{"formula": "AlTi₄N₃ MAX phase", "case": "(0001) plane strained biaxially by +2.4%, remaining dimensions unchanged", "xc": "GFN1-xTB (tight binding)", "total energy per atom referenced to zero strain [meV atom⁻¹]": 16.27, "average of the two in-plane principal stresses (tension taken as positive) [GPa]": 9.879}
{"formula": "X2-yttrium monosilicate", "case": "ε_biax = -2% in the (001) plane", "expt.": "unstrained Y2SiO5 (C2/c): optical gap 6.69 eV (8 K)", "xc": "HSE", "computed minimum direct band gap [eV]": 6.642}
{"formula": "Rh₂CrCa", "sg": "P4/mmm, no. 123", "case": "under 6 GPa pressure", "xc": "LDA", "electronic density of states near the Fermi level (within about 0.2 eV) [states/eV per atom]": 1.178, "average Fermi velocity [10⁵ m/s]": 2.401, "largest atomic spin magnetic moment [μB]": 0.000, "spin polarisation in the vicinity of the Fermi level [%]": 29.12}
{"formula": "Hf₂In₂O₇", "sg": "C2/m, no. 12", "xc": "GGA-PBEsol", "median energy of optical transitions [eV]": 8.248}
{"formula": "ScHf2As", "sg": "Cmcm", "xc": "r²SCAN+D3(BJ)", "electronic density of states near the Fermi level (within about 0.2 eV) [states/eV per atom]": 0.846}
{"formula": "Mn₃CrMo₄", "sg": "P4/mmm, no. 123", "case": "ε_biax = +3% in the (001) plane", "xc": "r²SCAN", "remark": "doubtful", "lattice strain perpendicular to the (001) planes [%]": -3.356}
{"formula": "Ga₂SSe₂", "sg": "Immm, no. 71", "xc": "r²SCAN", "crystal density [g/cm3]": 5.249, "⟨d_NN⟩ [Å]": 2.498, "lattice parameter a [Å]": 3.533, "length of lattice vector b [Å]": 5.399, "c-axis length [Å]": 10.93, "mean bond length between the Ga site and its 6 nearest neighbours [Å]": 2.568}
{"formula": "Ru₄FeZr", "sg": "F-43m, no. 216", "xc": "SevenNet-0 (machine-learned potential)", "lowest optical phonon frequency at Γ (imaginary shown as negative) [cm^-1]": 53.26}
{"formula": "Pb₂CaTe₂Se", "sg": "Immm, no. 71", "xc": "AK13", "hole eff. mass (directional harmonic avg.) [m0]": 0.230}
{"formula": "Mo₃NbTiTa", "sg": "P2₁/m, no. 11", "xc": "r²SCAN", "enthalpy of formation [eV/atom]": -0.09}
{"formula": "OsCrNb₄B₄", "sg": "P4/m, no. 83", "xc": "GGA-PBEsol", "cell volume per atom [Å³/atom]": 11.4}
{"formula": "MnGe₂SeTe₂", "sg": "Immm, no. 71", "xc": "optB88-vdW", "remark": "not the ground state", "largest atomic spin magnetic moment [μB]": 4.358}